First-principles data

compound & symmetry & theory & volume [Å³ per atom] & observed \\
\hline
orthorhombic MgNiP & Pnma & r²SCAN & 13.4 & - \\
monoclinic BCsSe$_3$ & P2$_1$/c & r2SCAN+rVV10 & 28.2 & volume 28.56 Å³/atom (diffraction) \\
cubic MoZn$_7$ & Fm$\bar{3}$m & r²SCAN & 14.3 & - \\
orthorhombic lithium thiogallate & Pna2$_1$ & r²SCAN & 20.1 & volume 19.90 Å³/atom (diffraction) \\